Computed values

When rock-salt hafnium nitride is calculated with r2SCAN, the DOS within ~0.2 eV of EF is 0.298 states/eV per atom, the mean Fermi speed is 11.13 10⁵ m/s, the polycrystalline shear modulus in the Voigt-Reuss-Hill approximation is 166.9 GPa, the E_Hill is 418.7 GPa, the elastic modulus C11 is 613.4 GPa and the elastic modulus C12 is 118.6 GPa. When it is measured, the shear modulus is 174 GPa (rock salt), the Young's modulus is 464 GPa (NaCl type), the C11 is 679 GPa (rock salt) and the C12 is 119 GPa (295 K, neutron scattering).

When ordered In0.625Ga0.375 (Pmmm) is calculated with PBE, the mean atomic volume is 24.6 A^3/atom.

We ran PBEsol on a 2D form of TiZr2S6 (-2.4% in-plane uniaxial strain perpendicular to the shortest lattice vector) and found that its strain energy per atom is 5.213 meV per atom and its 2D uniaxial stress σ (positive in tension) is -1.911 N/m.

When TiAl (Pmm2) is calculated with PBE, the ρ_calc is 3.759 g/cc, the nearest-neighbor distance averaged over all atoms is 2.808 Å, the cell parameter a is 2.902 Å, the lattice parameter b is 3.813 Å and the lattice parameter c is 8.965 Å. In experiments on TiAl (P4/mmm), the density is 3.9 g/cm³.

We ran LAK on Zn2PbSn (Pm) ((001) in-plane biaxial strain of +2%) and found that its DOS within ~0.2 eV of EF is 0.363 states/eV per atom and its mean Fermi speed is 11.56 10⁵ m/s.

When ordered Sc0.5Al0.5N (R-3m) is calculated with PET-MAD-S 1.6 (machine-learned potential), the B0 is 219 GPa.

We ran revPBE on wurtzite zinc sulfide ((11-20) in-plane biaxial strain of -1.2%) and found that its strain energy per atom is 2.752 meV per atom.

We ran SevenNet-0 (machine-learned potential) on cesium cadmium triiodide (CsCdI3) (Pm-3m) and found that its mean atomic volume is 44.1 A^3/atom.

We ran r2SCAN+D3(BJ) on BiSbSe2Te (R3m) ((0001) in-plane biaxial strain of +2.4%) and found that its calculated band gap Eg is 0.48 eV. When unstrained BiSbSe2Te (phase not stated) is measured, the band gap is 0.3 eV (single crystal, approximate, bulk gap of topological insulator).

We ran r2SCAN+D3(BJ) on AgHgAsO3 (Cc) and found that its electron effective mass is 2.09 m_0.

When Pd2LiAg3H4 (Amm2) is calculated with PBEsol, the mean atomic volume is 10.6 A^3/atom.

We ran LAK on HfGeO4 (P-4m2) and found that its electron effective mass is 0.30 m_0.

We ran r2SCAN on a 2D form of CrOI (remark: not the ground state) and found that its VBM depth below vacuum is 5.30 eV.

When Zn4SSe2Te (Aem2) is calculated with RPBE (remark: doubtful: it includes the strain energy of another functional's geometry), the ΔE vs. I-4 order is 1.033 meV per atom.

We ran PET-MAD-S 1.6 (machine-learned potential) on B2 RuAl (Pm-3m) (+1.5% biaxial strain in the (111) plane, other dimensions held) and found that its min. optical phonon freq. at Γ (imag. as negative) is 293.7 1/cm.

When Zr3Mn3Sn2 (P-6m2) is calculated with MACE-MPA-0 (machine-learned potential), the polycrystalline shear modulus in the Voigt-Reuss-Hill approximation is 17.19 GPa, the E_Hill is 47.41 GPa, the elastic modulus C11 is 88.79 GPa, the elastic modulus C12 is 72.40 GPa, the elastic modulus C13 is 40.92 GPa and the elastic modulus C33 is 103.5 GPa.

We ran r2SCAN on SnSiO4 (P2) (+2.4% biaxial strain in the (010) plane) and found that its directionally averaged hole effective mass (harmonic mean) is 5.020 m_0.

We ran PBE on wurtzite CdSe (P63mc) (+2% uniaxial strain along [0001]) and found that its min. optical phonon freq. at Γ (imag. as negative) is 32.39 1/cm.

We ran PBEsol on a sheet of WTe2 (+1% biaxial strain in its plane) and found that its nearest-neighbor distance averaged over all atoms is 2.738 Å, its out-of-plane distance between the outermost atoms is 4.142 Å, its d_min(W–first shell) is 2.698 Å and its maximum distance from W to its first-shell neighbors is 2.847 Å.

We ran PBEsol on a sheet of NbWTe4 and found that its cell parameter a is 3.544 Å, its lattice parameter b is 6.144 Å, its nearest-neighbor distance averaged over all atoms is 2.735 Å and its out-of-plane distance between the outermost atoms is 3.840 Å.

When β-tin nitride (uniaxially strained by +1% along [0001]) is calculated with PBEsol, the mean transverse strain ε_trans is -0.281 %.

We ran PET-OMat-S (machine-learned potential) on ordered BeSe0.75S0.25 (P-43m) ((111) in-plane biaxial strain of -1%) and found that its strain energy per atom is 2.015 meV per atom and its average in-plane stress (tensile positive) is -1.986 GPa.

When WMo3S8 (P-6m2) is calculated with rVV10, the formation energy per atom is -0.95 eV per atom.

When MgSnO2 (P4mm) is calculated with PBE+D3(BJ), the cell parameter a is 3.855 Å, the lattice parameter c is 4.589 Å, the ρ_calc is 4.263 g/cc and the nearest-neighbor distance averaged over all atoms is 2.054 Å.

When CdMnSSe (R3m) is calculated with PBEsol, the formation energy per atom is -0.42 eV per atom.

We ran PBEsol on AlBN2 (P3m1) (-0.8% biaxial strain in the (0001) plane) and found that its εzz (z normal to the (0001) plane) is 0.283 %.

When silicon disulfide (SiS2) (P42/nmc) (keeping the GeS2 lattice) is calculated with PET-MAD-S 1.6+D3(BJ) (machine-learned potential) (remark: without LO-TO splitting), the highest Γ-point phonon frequency is 609 1/cm. In experiments on unstrained SiS2 (bulk chain structure of edge-sharing tetrahedra, Ibam), the highest zone-centre phonon is 630 cm⁻¹ (Raman).

When Sn2Cu5Te7 (C2) (uniaxially strained by -3% along [001]) is calculated with PBEsol, the DOS within ~0.4 eV of EF is 0.266 states/eV per atom, the strain energy per atom is 3.038 meV per atom and the stress along the uniaxial loading direction (positive for tension) is -1.201 GPa.

We ran PBEsol on wurtzite beryllium telluride (-2.25% biaxial strain parallel to (0001), zero out-of-plane strain) and found that its min. optical phonon freq. at Γ (imag. as negative) is 64.78 1/cm and its mean high-frequency relative permittivity is 7.611. In experiments on unstrained BeTe (zinc blende, F-43m), the electronic permittivity is 7 (298 K, infrared reflection).

We ran PBE+D4 on RbLiBi2O4 (C2) (remark: doubtful: it relaxed to a cell whose proportions differ from the given one's by over 8%) and found that its formation energy per atom is -1.31 eV per atom.

When Sn2Pb4C3Ge3 (P3m1) is calculated with LDA, the formation energy per atom is 0.88 eV per atom.

When Hf4AgZnAl6 (C2/m) is calculated with rev-vdW-DF2, the DOS within ~0.4 eV of EF is 0.543 states/eV per atom.